First-principles data

Crystal	Symmetry	Case	Functional	Remark	Highest optical phonon frequency at Γ [cm⁻¹]	measured
ordered Mg2Sn0.25Si0.25Ge0.5	I4/mmm	-	DFT-LDA	without LO-TO splitting	325	-
Li3PS4 (lithium orthothiophosphate)	I-42m	-	DFT (r2SCAN)	without LO-TO splitting	535	-
As1 B3 N1 P1	P3m1	-	DFT (PBEsol)	without LO-TO splitting	955	-
Sb4S3SeTe2	-	sheet, +1% uniaxial strain along a shortest lattice vector	DFT (PBEsol)	without LO-TO splitting	251	-
Si4 Ti1 V1 Zr2	Pmm2	-	PET-OMat-S (machine-learned potential)	without LO-TO splitting	380	-
SnSb2S2Te2	-	sheet	DFT (PBE)	without LO-TO splitting	232	-
Na2NCl	P-6m2	-	PET-MAD-S 1.6 (machine-learned potential)	without LO-TO splitting	1432	-
Ge1 N8 Si4 Zr1	Pm	-	GFN1-xTB (tight binding)	without LO-TO splitting	996	-
Br1 N1 Ti2	P-6m2	-	DFT (PBE)	without LO-TO splitting	392	-
ordered Hg0.5Zn0.5S	P3m1	-	DFT (r2SCAN)	without LO-TO splitting	329	-
Al1 Ga1 In1 N3	P3m1	-	PET-MAD-S 1.6 (machine-learned potential)	without LO-TO splitting	807	-
zincblende cadmium telluride	-	+3% (111) biaxial strain	DFT (r2SCAN)	without LO-TO splitting	132	unstrained CdTe (F-43m): highest zone-centre phonon 141 cm⁻¹ (Raman scattering)
Pb1 Se1 Sn1 Te1	R3m	-	PET-OMAD-S (machine-learned potential)	without LO-TO splitting	120	-
Co2 Ni1 Ru1 Si8	R3m	-	MACE-MPA-0 (machine-learned potential)	without LO-TO splitting	350	-
hexagonal argentous oxide	P-3m1	-	PET-MAD-S 1.6 (machine-learned potential)	without LO-TO splitting	322	Ag2O (Pn-3m): highest zone-centre phonon 540 cm⁻¹ (powder, 300 K, far-infrared absorption)
Cl6 Ta1 Zr1	Fm-3m	-	SevenNet-0 (machine-learned potential)	without LO-TO splitting	285	-